When hexagonal CsMgSb (P6₃/mmc, No. 194) is calculated with r2SCAN+rVV10, the calculated bandgap is 1.25 eV.

We ran r2SCANh on zincblende zinc sulphide (F4̄3m, No. 216) and found that its atomic volume is 19.6 Å3/atom. Experiment gives it a volume of 20.51 Å³/atom (diffraction).

We ran r2SCAN on hexagonal TiTa₄N₅ (P6₃/mmc, No. 194) and found that its atomic volume is 10.5 Å3/atom.

We ran r2SCAN on tetragonal Na₂VP₂ (P4̄m2, No. 115) and found that its enthalpy of formation is -0.43 eV atom⁻¹.